Q: What does PBE give for LaAgSb2 [P4/nmm]?
A: The unit-cell parameter a is 4.435 angstrom and the c lattice constant is 10.945 angstrom.
When it is measured, a = 4.39, c = 10.84 Å (tetragonal high-temperature phase).

Q: What does LDA give for Sr2YNbO6 [P21/c]?
A: The unit-cell parameter a is 5.712 angstrom, the b lattice parameter is 5.813 angstrom, the c lattice constant is 9.906 angstrom and the unit cell parameter beta is 124.98 deg.